Simulation summary

Formula, Symmetry, System, Theory, Remark, Result, measured
trigonal BAl2N3, "P3m1, trigonal", -, SCAN, -, theoretical minimum vertical band gap 4.624 eV, -
monoclinic RhPtAl2, "C2/m, monoclinic", -, DFT-PBEsol, -, compression modulus 188 GPa, -
trigonal MoSSe, "P-3m1, trigonal", +4.5% uniaxial strain along [0001], PBE+D3(BJ), -, ΔE vs. the undeformed cell 5.190 meV per atom; longitudinal stress in uniaxial tension (+) or compression (−) 1.922 GPa, -
monoclinic CoCu2Ag3In6, "P2/m, monoclinic", -, PET-OMat-S (machine-learned potential), -, formation energy from the elements 0.04 eV/atom, -
rhombohedral ordered Sc0.75In0.25N, "R-3m, rhombohedral", -, DFT-PBE, doubtful: it includes the strain energy of another functional's geometry, formation energy from the elements -1.54 eV/atom, -
Ti4MoAl3, Cm, "-3% biaxial strain in the (100) plane, other dimensions held", DFT-r2SCAN, -, density of electronic states g(E) within roughly 0.2 eV on either side of the Fermi level 0.699 states/eV per atom; ΔE vs. the undeformed cell 31.98 meV per atom; mean in-plane stress σ∥ (positive = tensile) -10.66 GPa, -
hexagonal Ti2Sn, "P63/mmc, hexagonal", at 2.5 GPa, DFT-PBE, -, mean atomic volume 18.3 Å³/atom, Ti2Sn (P63/mmc) at ambient pressure: volume = 17.81 Å³/atom (diffraction)
trigonal LaLuO3, "P3m1, trigonal", +1.5% biaxial strain in the (0001) plane, PBE+D3(BJ), -, ΔE vs. the undeformed cell 5.169 meV per atom; mean in-plane stress σ∥ (positive = tensile) 3.726 GPa, -
rhombohedral Ba2SrWO6, "R-3, rhombohedral", +0.5% uniaxial strain along [0001], DFT (LDA), -, theoretical minimum vertical band gap 2.937 eV, -
gamma-CuI, F-43m, -, PET-OMat-S (machine-learned potential), -, isotropic shear modulus μ (Hill approximation) 12.13 GPa; Young's modulus E in the Hill approximation 33.09 GPa; C11 49.03 GPa; C12 36.34 GPa; C44 18.68 GPa; Poisson's ratio (Hill) 0.364, "C11 = 45.1 GPa (sphalerite), C12 = 30.7 GPa (sphalerite), C44 = 18.2 GPa (sphalerite)"
trigonal ordered ZnS0.5Se0.5, "P3m1, trigonal", +3% biaxial strain in the (0001) plane, DFT-PBEsol, -, εzz (z normal to the (0001) plane) -1.848 %, -
monoclinic MoRh5, "Cm, monoclinic", -, DFT-PBE, doubtful: it includes the strain energy of another functional's geometry, formation energy from the elements -0.09 eV/atom, -
Ga2B2N3As, Pmm2, at 3 GPa, r2SCAN+rVV10, -, mean atomic volume 13.1 Å³/atom, -
GeSnSeTe, R3m, -, WC, -, mean atomic volume 27.3 Å³/atom, -
hexagonal WS2, "P63/mmc, hexagonal", +1% biaxial strain in the (0001) plane, DFT (LDA), -, ΔE vs. the undeformed cell 3.260 meV per atom; mean in-plane stress σ∥ (positive = tensile) 3.034 GPa, -
monoclinic Zr4PtZn, "C2/m, monoclinic", -, DFT-PBEsol, -, shortest Zn–X distance (X in the first shell) 2.876 Å; maximum distance from Zn to its first-shell neighbors 2.883 Å, -